Computed values

PBEsol predicts that TaTiSiGe (Pmm2) (on the lattice of ZrTiSiGe) (remark: doubtful) has a density of states within about 0.2 eV of the Fermi level of 0.520 states/eV per atom.
vdW-DF-cx gives Ni3W4 (Fmm2, #42) a density of states within about 0.2 eV of the Fermi level of 0.841 states/eV per atom.
LDA gives MoVN2 (P-6m2, #187) (+2% biaxial strain in the (0001) plane) a density of states within about 0.2 eV of the Fermi level of 0.558 states/eV per atom, an energy relative to the unstrained cell of 16.08 meV/atom and a mean in-plane stress, positive in tension of 13.45 GPa.
r²SCAN predicts that Cu2SiP2 (Pmmm, #47) has a density of states within about 0.2 eV of the Fermi level of 0.370 states/eV per atom.
PBE gives CuInSn (P3m1) a density of states within about 0.2 eV of the Fermi level of 0.358 states/eV per atom and a mean Fermi velocity of 10.60 10⁵ m/s.
PBEsol gives HgVSc (I4mm, #107) (remark: not the ground state) a density of states within about 0.2 eV of the Fermi level of 0.942 states/eV per atom, a mean Fermi velocity of 2.426 10⁵ m/s, a spin polarisation near the Fermi level of 22.95 % and a largest spin moment on one atom of 0.604 μB.
As measured, Pt (Fm-3m) has a shear modulus of 62 GPa, a Young's modulus of 169 GPa (resonance), a C11 of 347 GPa (fcc) and a C12 of 250.7 GPa (single crystal, 300 K). r²SCAN predicts that fcc Pt has a density of states within about 0.2 eV of the Fermi level of 1.771 states/eV per atom, a mean Fermi velocity of 4.294 10⁵ m/s, a shear modulus (Hill average) of 54.32 GPa, a Young's modulus (Hill average) of 152.8 GPa, an elastic constant C11 of 333.6 GPa and an elastic constant C12 of 242.1 GPa.
LAK predicts that Co4HfZrSi4 (Cmmm) (at 2.5 GPa) has a density of states within about 0.2 eV of the Fermi level of 0.401 states/eV per atom.
PBEsol gives simple cubic Si a density of states within about 0.2 eV of the Fermi level of 0.425 states/eV per atom.
r²SCAN predicts that Al4NiCoIr2 (P4/mmm, #123) has a density of states within about 0.2 eV of the Fermi level of 0.333 states/eV per atom, a spin polarisation near the Fermi level of 32.03 % and a largest spin moment on one atom of 0.911 μB.
PBEsol gives GaN (P-6m2, #187) a density of states within about 0.2 eV of the Fermi level of 0.265 states/eV per atom, a mean Fermi velocity of 5.012 10⁵ m/s and an energy relative to the wurtzite structure of 926.0 meV/atom.
PBE gives hcp Ru (P63/mmc) (at 10 GPa) a density of states within about 0.2 eV of the Fermi level of 0.806 states/eV per atom and a mean Fermi velocity of 6.516 10⁵ m/s.
LAK gives HfSi (Cmmm) a density of states within about 0.2 eV of the Fermi level of 0.378 states/eV per atom and a mean Fermi velocity of 6.022 10⁵ m/s.
WC predicts that trigonal BaSi2 (P-3m1, #164) has a density of states within about 0.2 eV of the Fermi level of 0.347 states/eV per atom and a mean Fermi velocity of 5.783 10⁵ m/s.
PBEsol predicts that Sn2Ag3Ni3 (Amm2, #38) has a density of states within about 0.2 eV of the Fermi level of 0.562 states/eV per atom.
LDA gives C15 CaPd2 (Fd-3m) a density of states within about 0.2 eV of the Fermi level of 0.569 states/eV per atom.